Simulation summary

crystal, symmetry, case, measured, functional, remark, result
cubic Mn2IrGe, F-43m, -, -, GGA-PBEsol, -, atomic volume 12.5 Å3/atom
orthorhombic Fe2CoNi (110), Pmmm, thickness t = 8.2 Å, -, GGA-PBE, -, density of states within about 0.2 eV of the Fermi energy 1.142 states/eV per atom; DOS spin polarization near EF -71.30 %; highest spin moment of any atom 2.799 Bohr magnetons
corundum-type In2O3, R-3c, "Sn substituting for In, 25% Sn", "undoped In2O3 (corundum type, R-3c): band gap 3.0 eV (approximate)", mBJ, -, computed maximum bandgap in the neighbourhood of the Fermi energy 2.296 eV; computed HOMO-LUMO gap 0.000 eV
chalcopyrite-type zinc silicon diphosphide (110), -, thickness t = 9.6 Å, -, PW91, -, E_vac − E_VBM 5.63 eV
normal spinel magnesium orthostannate, Fd-3m, -, -, GGA-PBE, -, computed band-gap energy 1.94 eV
tetragonal Li3Ag2 (110), P4/mmm, thickness t = 6.7 Å, -, GGA-PBEsol, doubtful, density of states within about 0.2 eV of the Fermi energy 0.366 states/eV per atom
Mn2AlSb, P21, -, -, SevenNet-0 (machine-learned potential), -, K0 78 GPa
TaWS4, -, "La substituting for Ta in a sheet, 1 in 6", -, GGA-PBEsol, -, substitutional energy 1.60 eV
rhombohedral Pd4SiGe3, R3, -, -, PET-OMAD-S (machine-learned potential), -, highest Gamma-point phonon wavenumber of the calculated cell 305.6 cm^-1; PdSi–PdGe mixing energy (P213 endmembers as reference) 4.159 meV per atom
monoclinic TiW2VO8, Cm, -, -, PET-OMat-S (machine-learned potential), doubtful: the cell and its end members may not have kept one structure, Ti3VO8–W3VO8 mixing energy (Cm endmembers as reference) -48.79 meV per atom
HfPdSi, Pnma, "(001) surface, 3.8 Å film", -, GGA-PBE, -, work function 3.56 eV
rhombohedral SnSb2Te4, R-3m, "Te_{Sn}^0 defect, 28 atoms per supercell, pure elements as reference", -, MS2, doubtful: it includes the strain energy of another functional's geometry, formation energy 1.48 eV
orthorhombic SnGeSi2O8, Immm, -, -, rigid-ion Morse (force field), -, atomic volume 9.5 Å3/atom
monoclinic In3Ga4AlN8, Pm, "C_{N} defect (site 4 of 8), 12.5% C doping", -, HSE, doubtful, total spin moment per cell 0.329 Bohr magnetons; highest spin moment of any atom 0.100 Bohr magnetons
hexagonal titanium(II) selenide (TiSe), P6_3/mmc, "(10-10) surface, thickness t = 5.8 Å", -, GGA-PBEsol, -, nearest-neighbor distance averaged over all atoms 2.530 Å; z_max − z_min of the slab's atomic positions 4.875 Å; smallest interatomic separation 2.516 Å
orthorhombic Zn3SeTe2, Imm2, -, -, MACE-MPA-0 (machine-learned potential), -, atomic volume 27.6 Å3/atom
monoclinic Na3Pb2 (110), C2/m, thickness t = 15.2 Å, -, LDA, -, surface energy γ 0.40 J m-2
orthorhombic Y2Ni2Ge (100), Immm, thickness t = 6.1 Å, -, GGA-PBEsol, -, surface energy γ 1.53 J m-2
rhombohedral LaYAl2O6, R32, -, -, WC, -, formation energy per atom -3.59 eV atom⁻¹
alpha-elemental iron (001), -, thickness t = 9.8 Å, "bulk Fe (Im-3m): band gap 0 eV (a metal, no gap)", AM05, -, computed band-gap energy 0.00 eV
hexagonal tungsten monophosphide (WP), P-6m2, "(11-20) surface, thickness t = 11.2 Å", -, rVV10, doubtful: it includes the strain energy of another functional's geometry, surface energy γ 2.42 J m-2
B3 aluminum monophosphide (110), -, thickness t = 7.8 Å, -, GGA-PBEsol, doubtful: it includes the strain energy of another functional's geometry, surface energy γ 0.97 J m-2
monoclinic InAlSb2, C2, -, -, HSE06@PBE, -, computed band-gap energy 0.84 eV
tetragonal TaWMo (110), I4mm, thickness t = 9.0 Å, -, GGA-PBE, -, density of states within about 0.2 eV of the Fermi energy 0.745 states/eV per atom